Calculated properties

The (11-20) surface of InGa3AlP5 (R3m) (5.9 Å film) was studied in r2SCAN meta-GGA, where its mean distance to the nearest neighbour equals 2.354 Å, its distance between the film's outermost nuclei equals 4.673 Å and its shortest distance between two atoms equals 2.314 Å.
Within DFT (PBEsol), Zn substituting for Al in MgInAlO4 (Imma) (1 in 4) (remark: doubtful: the moment doesn't fit the electron count, so bands are partly filled on this k-mesh) is found to have a net spin moment of the cell of 0.622 μB and a largest spin moment on one atom of 0.071 μB.
Hg substituting for In in Y2Sc2InN5 (R3m) (1 in 4) was studied in DFT (PBEsol) (remark: doubtful), where its substitution energy equals 3.12 eV.
Within DFT (PBEsol), neutral V<sub>O</sub> (next to 2 Ge and 1 Sn) in Ge2 O8 Si1 Sn1 (Immm) (36-atom simulation cell) is found to have a mean outward shift of the defect site's first shell of neighbours of -0.180 Å and a largest shift of a host atom of 0.714 Å.
Neutral Mg<sub>i</sub> in h-MgO (P6<sub>3</sub>/mmc) (32-atom supercell, Mg-rich conditions) was studied in DFT (PBEsol) (remark: doubtful: it includes the strain energy of another functional's geometry), where its formation energy equals 5.36 eV.
Bi substituting for Sn in BaSnF4 (P4/nmm) (1 in 4) was studied in PBE+D3 (remark: doubtful), where its net spin moment of the cell equals 0.333 μB and its largest spin moment on one atom equals 0.265 μB.
F<sub>O</sub> in Ge1 N2 O1 Si1 (P2<sub>1</sub>) (16.7% F-doped) was studied in HSE06@PBE, where its theoretical widest gap near the Fermi level equals 2.195 eV, its theoretical gap between filled and empty levels equals 1.628 eV, its net spin moment of the cell equals 1 μB and its largest spin moment on one atom equals 0.220 μB.
A neutral Se vacancy in CdSe (Cmc21) (under -0.8% of biaxial strain in the (11-20) plane, 32-atom cell, Cd-rich) was studied in DFT (PBE) (remark: doubtful: it includes the strain energy of another functional's geometry), where its formation energy equals 0.70 eV.
Tl2VCS (P-6m2) was studied in HSE06 hybrid DFT, where its largest spin moment on one atom equals 1.179 μB.
A slab model of the (111) surface of Cu (≈10 Å thick, Cu → Ni substitution at the outermost Cu sites) was studied in DFT (PBE), where its net magnetic moment equals 0.16 μB per atom.
ordered In<sub>0.25</sub>Ga<sub>0.75</sub>Sb (P-43m) was studied in DFT (PBE) (remark: doubtful), where its shear modulus (Hill average) equals 17.38 GPa, its Young's modulus (Hill average) equals 45.88 GPa, its highest zone-centre vibration of the computed cell equals 188.4 cm⁻¹, its Poisson's ratio (Hill average) equals 0.320, its Vickers hardness (empirical estimate) equals 2.624 GPa and its longitudinal speed of sound in a polycrystal equals 3.512 km/s.
Neutral V<sub>In</sub> (site 4 of 4) in ordered In<sub>0.625</sub>Ga<sub>0.375</sub>N (P-4) (32-atom simulation cell) was studied in DFT (PBE), where its net spin moment of the cell equals 3.001 μB and its largest spin moment on one atom equals 0.449 μB.
ordered Ta<sub>0.5</sub>Nb<sub>0.5</sub>As (010) (Imm2) (thickness t = 3.4 Å) was studied in HSE06 hybrid DFT, where its theoretical smallest direct gap equals 0.310 eV.
Cr2 Ni1 O4 (I4<sub>1</sub>/amd) was studied in DFT (PBEsol), where its density of states within about 0.4 eV of the Fermi level equals 0.510 states/eV per atom, its spin polarisation near the Fermi level equals 96.94 % and its largest spin moment on one atom equals 2.635 μB. Experiment gives Cr2 Ni1 O4 (Fddd) an ordered moment of 1.83 μB (for Ni, 2 K, neutron powder diffraction).
Within DFT (PBE), the (100) surface of epsilon-Ag3Sn (Pmmn) (12.2 Å film) is found to have a density of states within about 0.2 eV of the Fermi level of 0.286 states/eV per atom.
Neutral V<sub>Al</sub> (site 2 of 2) in dhcp Al (36-atom cell, μ<sub>i</sub> = μ<sub>i</sub>(pure element)) was studied in DFT-LDA (remark: doubtful), where its formation energy equals 0.75 eV.
Within DFT (PBEsol), Ge3 Se1 Sn2 Te4 (Cm) is found to have a lattice constant a of 22.20 Å, a lattice constant b of 4.219 Å, a lattice constant c of 6.088 Å, a density of 6.321 g/cm³, a mean distance to the nearest neighbour of 2.812 Å and a β of the conventional cell of 105.7 °.
Neutral V<sub>Na</sub> in rock-salt NaCl (54-atom simulation cell) was studied in DFT (PBEsol), where its net spin moment of the cell equals 0.906 μB and its largest spin moment on one atom equals 0.065 μB.
Sr2ZrSnO6 (P4/mbm) was studied in DFT (PBE), where its lattice constant a equals 5.790 Å, its lattice constant c equals 8.315 Å, its density equals 5.732 g/cm³, its mean distance to the nearest neighbour equals 2.190 Å and its shortest distance between two atoms equals 2.066 Å.
Within HSE03, Al1 Ga1 In2 O6 (P-6m2) is found to have a theoretical widest gap near the Fermi level of 3.003 eV and a theoretical gap between filled and empty levels of 3.003 eV.
Neutral Li<sub>In</sub> in In1 Li1 O2 (P4/nmm) (biaxially strained by +1.5% in the (001) plane (ordered-cell indices), supercell of 32 atoms, chemical potentials of the pure elements) was studied in MACE-MPA-0+D3(BJ) (machine-learned potential), where its formation energy equals 1.33 eV.
Bi2 S1 Sb2 Se1 Te4 (Cm) was studied in optB88-vdW, where its mean electron effective mass equals 0.18 electron masses.
A (11-20) film of Sb (about 11 Å thick) was studied in PW91 (remark: doubtful), where its density of states within about 0.2 eV of the Fermi level equals 0.139 states/eV per atom.
Within DFT (PBEsol), As<sub>Ge</sub> in diamond-cubic Ge (Fd-3m) (1 out of 32) is found to have a substitution energy of 0.59 eV.